Calculated properties

NaMoO2 (I4_1/amd, #141) was studied in r²SCAN+U, where its cell volume per atom equals 11.2 A^3/atom.
Mn5Ge2SiB (Cmcm) was studied in DFT (r2SCAN), where its net magnetization equals 1.44 Bohr magnetons per atom.
PdCu2Sb2 (P63/mmc) was studied in r²SCAN+rVV10, where its E_form equals -0.01 eV/atom.
Within DFT (r2SCAN), the (12-32) surface of Na2Hg3Ge2 (R-3m) (remark: perhaps lowered by a distortion) is found to have a surface energy γ of 0.24 J/m².
Within PET-MAD, harmonic, on a structure that the potential relaxed and DFT didn't, Sr3SnOS4 (Pca2_1, #29) is found to have a lowest zone-center optical phonon frequency (MLIP, imaginary shown as negative) of 52 cm-1, an ω_max(Γ) (MLIP, no LO-TO splitting) of 639 cm-1, a lowest phonon frequency at cell-doubling wavevectors from a machine-learning potential (negative if imaginary) of 34 cm-1, a most negative phonon frequency (MLIP, 0 if no imaginary modes) of 0 cm-1, a phonon ω_max (MLIP) of 642 cm-1 and an average vibrational frequency calculated with a machine-learned force field of 194 cm-1.
Within DFT (r2SCAN), PaMn2GaGe (I4mm) is found to have a maximum magnetic moment on an individual atom of 3.55 μB, a volume magnetization μ0M of 0.00 T, an absolute value of the spin polarization at EF of 0.00 % and a magnetic energy difference ΔE = E_other − EFM (lowest-energy other order) of -83 meV per magnetic atom.
Sc2ZrO5 (P-1, #2) was studied in DFT (r2SCAN), where its E_form equals -3.79 eV/atom.
The (0001) surface of SbO2 (P-6m2) was studied in DFT (r2SCAN), where its valence band maximum below the vacuum level equals 6.19 eV.
CoPdGe (Cmcm, #63) was studied in DFT (r2SCAN), where its shear modulus equals 50 GPa and its Young's modulus E equals 137 GPa.
Within r²SCAN+U, Cu8Os4Ta3NbO24 (R-3, #148) is found to have a bulk modulus of 233 GPa.
Within r²SCAN+U, Na2Mn3O4 (P-3m1) is found to have a mass per unit volume of 3.82 g cm⁻³ and an energy above the convex hull of competing phases of 105 meV per atom.
Y4TiSb5 (Pmmn, #59) was studied in r²SCAN+rVV10, where its maximum magnetic moment on an individual atom equals 0.48 μB, its volume magnetization μ0M equals 0.00 T, its absolute value of the spin polarization at EF equals 0.00 % and its magnetic energy difference ΔE = E_other − EFM (lowest-energy other order) equals -11 meV per magnetic atom.
In3SbS4 (Pnma, #62) was studied in DFT (r2SCAN), where its net magnetization equals 0.00 Bohr magnetons per atom.
Ba3B2Te6 (R-3c) was studied in diffusion Monte Carlo on cohesion (with LDA's fixed nodes, against r²SCAN), where its cohesive energy correction ΔE_coh from diffusion quantum Monte Carlo equals 0.05 eV/atom.
B3O3N (P6_3/m, #176) was studied in hybrid DFT (HSE06), where its calculated smallest direct gap equals 6.15 eV.
GdWB4 (P6/mmm, #191) was studied in DFT (r2SCAN), where its maximum magnetic moment on an individual atom equals 6.95 μB, its volume magnetization μ0M equals 1.30 T, its absolute value of the spin polarization at EF equals 23 % and its magnetic energy difference ΔE = E_other − EFM (lowest-energy other order) equals 7 meV per magnetic atom.
Within DFT (r2SCAN), Ti3N (R-3, #148) is found to have a net magnetization of 0.00 Bohr magnetons per atom.
MnPdGe2 (P2_1/m, #11) was studied in DFT (r2SCAN), where its cell volume per atom equals 16.0 A^3/atom.
Within DFT (r2SCAN), ordered Zr2.5Ti0.5N (Pmn2_1, #31) is found to have a mass per unit volume of 6.38 g cm⁻³, an energy above the convex hull of competing phases of 24 meV per atom, an atomization energy per atom of 6.37 eV/atom and a density of states at the Fermi energy of 0.50 per eV per atom.
Sc3MoN5 (C2/m, #12) was studied in DFT (r2SCAN), where its E_form equals -1.50 eV/atom.
Within DFT (r2SCAN), Co4Ni7Zn (P4/mmm, #123) is found to have a net magnetization of 0.99 Bohr magnetons per atom.
Within DFT (r2SCAN), Ca3HfO5 (P2_1/c, #14) is found to have a mass per unit volume of 5.19 g cm⁻³, an energy above the convex hull of competing phases of 43 meV per atom and an atomization energy per atom of 6.40 eV/atom.
Experiment gives BiNbO4 (Pnna) a band gap of 3.08 eV (powder, diffuse reflectance). Within DFT (r2SCAN), bismutocolumbite (bismuth niobate) is found to have a calculated Eg of 3.47 eV.
Within r²SCAN+rVV10, Al2MoTe4 (R-3, #148) is found to have a calculated smallest direct gap of 0.83 eV.
Er2LuC2 (R-3m) was studied in DFT (r2SCAN), where its E_form equals -0.50 eV/atom.
Within DFT (r2SCAN), Mo6AgC (I4mm, #107) is found to have an E_form of 0.29 eV/atom.
Ti2SeS2 (C2/c, #15) was studied in HSE06+D3, where its E_form equals -1.52 eV/atom.
SnNbF6 (Immm) was studied in r²SCAN+rVV10, where its cell volume per atom equals 14.4 A^3/atom.
Y8MnFe4Sc3O24 (Cc, #9) was studied in DFT (r2SCAN), where its net magnetization equals 0.00 Bohr magnetons per atom.
Within r²SCAN+rVV10, B2O2S (P-1, #2) is found to have a net magnetization of 0.00 Bohr magnetons per atom.
LaScGe2 (Pnma, #62) (non-spin-polarized) was studied in DFT (r2SCAN), where its mass per unit volume equals 5.85 g cm⁻³, its atomization energy per atom equals 4.80 eV/atom and its density of states at the Fermi energy equals 0.574 per eV per atom.
CdGaMoO4 (R3m, #160) was studied in r²SCAN+U (remark: the magnetic order is undecided), where its maximum magnetic moment on an individual atom equals 1.85 μB, its volume magnetization μ0M equals 0.40 T and its magnetic energy difference ΔE = E_other − EFM (lowest-energy other order) equals -0.1 meV per magnetic atom.